Calculated properties

According to DFT (r2SCAN), trigonal LaCoPoO6 (space group P312) (+1.5% biaxial strain parallel to (0001)) has a ΔE vs. the undeformed cell of 4.973 meV/atom and a mean in-plane normal stress in the tension-positive convention of 3.874 GPa.
At the SevenNet-l3i5 (machine-learned potential) level, CsCl-type TiRu (-4.5% strain along the [111] axis, no transverse cell relaxation) (remark: without LO-TO splitting) shows a highest Γ-point phonon frequency of 227 1/cm.
At the MN15-L level, rhombohedral InBiS2 (space group R3m) shows a computed smallest valence-to-conduction band gap at the same k-point of 1.179 eV.
At the DFT-LDA level, Si2STeSe2 (space group Cm) shows a lowest zone-center optical phonon frequency (negative if imaginary) of 49.43 1/cm.
At the DFT (PBEsol) level, monoclinic ordered Ga0.25In0.75P0.75Sb0.25 (space group Cm) shows an atomic volume of 26.1 Å^3/atom.
According to r²SCAN+D3(BJ), trigonal ordered Hf0.8Ti0.2S1.2Se0.8 (space group P3m1) (-0.5% strain applied along the [1-100] axis) (remark: without LO-TO splitting) has a highest Γ-point phonon frequency of 333 1/cm.
At the DFT (r2SCAN) level, monoclinic sodium nickel dioxide (space group P21/c) (strained +3% in shear between [100] and [010]) shows a mean NN distance of 1.992 Å, a shortest center-to-vertex distance in the Ni coordination polyhedron of 1.898 Å and a distance from Ni to its farthest first-shell neighbor of 2.125 Å.
As measured, LiO (P63/mmc) at ambient pressure has a volume of 8.47 Å³/atom (diffraction). According to r²SCAN-L, tetragonal dilithium peroxide (space group P42/mnm) (at p = 6 GPa) has an atomic volume of 8.6 Å^3/atom.
According to LDA (VWN), ZrTaHf2 (space group Fm-3m) has a N(E) within ~0.2 eV of EF of 1.902 states/eV per atom and an average vF of 3.539 10⁵ m/s.
According to HSE06+D3(BJ), rhombohedral MgTl2Te4 (space group R-3m) (remark: doubtful) has a computed smallest valence-to-conduction band gap at the same k-point of 0.433 eV.
At the rMS-RPBEl level, SrGaAlS4 (space group P4/nbm) shows an atomic volume of 24.9 Å^3/atom.
At the N12 level, tetragonal Ga3P2Sb (space group I-4m2) (at p = 1.5 GPa) shows an atomic volume of 22.0 Å^3/atom.